Calculated properties

Within PBEsol, Ta1 Ti1 (space group Pm-3m, cubic) is found to have an electronic density of states at the Fermi level N(EF) of 2.092 states/eV per atom, a ⟨vF⟩ of 3.670 10⁵ m/s and a ΔE relative to P3m1 of -50.70 meV per atom.

InAlMgO4 (space group R3m) was studied in SevenNet-0 (machine-learned potential), where its incompressibility equals 153 GPa.

Within r²SCAN+rVV10, MoAsI (space group Pnma) (at 6 GPa) is found to have a N(E) within ~0.4 eV of EF of 0.471 states/eV per atom.

Within PBE+D3(BJ), S4 Ta1 W1 (space group P-6m2, hexagonal) is found to have a N(E) within ~0.2 eV of EF of 0.385 states/eV per atom, a Voigt–Reuss–Hill shear modulus of 39.25 GPa, a VRH-averaged elastic modulus E of 97.49 GPa, a c11 of 223.2 GPa, a c12 of 61.02 GPa and a c13 of 8.65 GPa.

Within MACE-MPA-0 (machine-learned potential), C2 Ge2 Si3 Zr1 (space group Cm, monoclinic) is found to have a Voigt–Reuss–Hill shear modulus of 38.56 GPa, a VRH-averaged elastic modulus E of 102.4 GPa, a Hill-averaged Poisson ratio of 0.328, a polycrystalline P-wave velocity of 5.625 km/s, a polycrystalline shear wave velocity of 2.845 km/s and a ΘD (elastic) of 384.9 K.

Within r²SCAN, Ge2 Ti1 V1 (space group R-3m, rhombohedral) is found to have an E_form of -0.24 eV per atom.

Within PBEsol, As1 Au3 S3 (space group R3c, rhombohedral) is found to have a mean atomic volume of 20.6 Å^3/atom.

Within LDA, Mo1 S4 Ti1 (space group P-6m2, hexagonal) is found to have a mean atomic volume of 17.2 Å^3/atom.

Al1 Ga1 La1 O6 Y1 (space group R3, rhombohedral) ((0001)-plane biaxial strain: +1.5%) was studied in PBE, where its harmonic mean of the directional hole effective masses equals 1.120 m0, its energy difference ΔE with respect to the unstrained lattice equals 5.831 meV per atom and its mean in-plane stress σ∥ (positive = tensile) equals 5.654 GPa.

Within LDA, magnesium (Mg) (space group R-3m, rhombohedral) is found to have an incompressibility of 42 GPa. Experimentally, Mg (P63/mmc) has a bulk modulus of 35.6 GPa (experimental value quoted from the AIP Handbook).

ordered TiGa0.5Al0.5 (space group Pmmm, orthorhombic) ((001)-plane biaxial strain: -1%) was studied in LAK, where its N(E) within ~0.2 eV of EF equals 0.681 states/eV per atom.

Within r²SCAN, Mn1 Na6 O4 (space group P6_3mc, hexagonal) is found to have a total magnetic moment per atom of 0.46 μB/atom.

Within PBE, yttrium monotelluride (YTe) (space group P-6m2, hexagonal) is found to have a mean atomic volume of 29.6 Å^3/atom. In the lab, YTe (Fm-3m) shows a volume of 28.57 Å³/atom (diffraction).

Within PBEsol, yttrium tantalate (YTaO4) (space group P-4m2, tetragonal) (under an applied pressure of 2.5 GPa) is found to have a calculated smallest direct gap of 2.897 eV. In the lab, YTaO4 (C2/c) at ambient pressure shows a band gap of 5.0 eV (transmittance).

Within PBE+D3(BJ), Cu1 O2 Sn1 (space group I4mm, tetragonal) is found to have an incompressibility of 88 GPa.

InAlPSb (space group Pmm2) was studied in PBEsol, where its N(E) within ~0.2 eV of EF equals 0.366 states/eV per atom and its ⟨vF⟩ equals 9.437 10⁵ m/s.